PBE+U gives CoY₃O₆ in Cmc2₁, orthorhombic a largest atomic spin magnetic moment of 2.980 μ_B. r2SCAN+SOC gives B₁₃Ge₂ in R3̄m, rhombohedral a near-Fermi-level density of states (DOS, window half-width ≈ 0.4 eV) of 0.134 states/eV per atom. DFT (PBE) predicts that ordered Mg₀.₅Zn₀.₅O in P3m1, trigonal has a lowest Γ-point phonon frequency excluding acoustic modes (imaginary reported as negative) of 128.5 cm^-1 and an ε∞ (isotropic average) of 3.765. PBE0 gives Cs2CdSeSO6 in R-3m (R-3m order with 0% unlike pairs) (remark: doubtful: it includes the strain energy of another functional's geometry) an energy relative to the R3m ordering of 2.797 meV per atom. DFT-LDA gives hexagonal InNi₂ an E_form of 0.0 eV/atom. Measurements on ZrSiO4 (I41/amd) find a volume of 10.88 Å³/atom (diffraction). PBEsol+U predicts that ZrSiO4 in F-43m has a cell volume per atom of 23 Å3/atom. DFT (PBEsol) predicts that VMo2N3 in P-6m2 has a cell length a of 2.795 Å, a c lattice constant of 16.54 Å, a mass per unit volume of 8.454 g/cm^3 and an average nearest-neighbor distance of 2.108 Å. DFT-LDA gives Cr₂WVN₂ in P4mm, tetragonal (using the NbWCr₂N₂ cell parameters) (remark: doubtful) a near-Fermi-level density of states (DOS, window half-width ≈ 0.2 eV) of 0.524 states/eV per atom. DFT (PBEsol) gives Ga3AlP3As in R3m (-3% biaxial strain in the (11-20) plane) a cell volume per atom of 20 Å3/atom. RPBE gives NbRuBa₂O₆ in P4/mmm, tetragonal a net magnetic moment μ of 0.1 μB/atom. DFT (r2SCAN) gives ordered TiTa₀.₅Nb₀.₅Ru₂ in P4/mmm, tetragonal (uniaxially strained by -2% along [110]) an average lateral strain of 0.679 %. DFT (PBEsol) predicts that Nb₂TiCN₂ in P3m1, trigonal (uniaxially strained by +1.2% along [112̄0]) has a near-Fermi-level density of states (DOS, window half-width ≈ 0.2 eV) of 0.448 states/eV per atom, an E_strain of 1.450 meV per atom and an axial stress under uniaxial loading (tensile positive) of 4.054 GPa.